First-principles data

| Crystal | Symmetry | Case | Theory | Remark | Result | measured |
|---|---|---|---|---|---|---|
| Al2Se3S2 | Cm | -2% uniaxial strain along [010] | optB88-vdW | - | calculated band gap 1.69 eV | - |
| tetragonal HfCdCu2Se4 | I-42m, No. 121 | +1% uniaxial strain parallel to [001] | DFT-HSE06 | - | volume 24.8 Å³/atom | - |
| rhombohedral CoMn7 | R-3m, No. 166 | - | DFT-r2SCAN | - | lattice constant a 4.373 Å; lattice constant c 21.36 Å; density 6.244 g/cm³; mean distance to the nearest neighbour 2.584 Å | - |
| tetragonal MgPb4S5 | I4, No. 79 | - | DFT-PBEsol | - | calculated band gap 0.87 eV | - |
| monoclinic Gd3SbO3 | C2/m, No. 12 | at 20 GPa | DFT-PBEsol | not the ground state | lattice constant a 12.24 Å; lattice constant b 3.869 Å; lattice constant c 10.98 Å; density 9.631 g/cm³; mean distance to the nearest neighbour 2.266 Å; shortest distance from Gd to its first shell of neighbours 2.078 Å | Gd3SbO3 (C2/m): a = 13.272, b = 3.897, c = 11.878 Å (293 K, X-ray diffraction, on the paper's own axes) |
| stannite Ag2ZnSiSe4 | I-42m | -1.5% biaxial strain in the (001) plane | DFT-PBEsol | - | calculated band gap 0.34 eV | - |
| Y4Au3Sb | I4/mmm | on the lattice of Ca4Au3Sb | DFT (LDA) | - | density of states within about 0.2 eV of the Fermi level 0.889 states/eV per atom | - |
| tetragonal InZn4Cu5 | P4/mmm, No. 123 | +0.8% uniaxial strain parallel to [110] | DFT-PBEsol | - | volume 13.1 Å³/atom | - |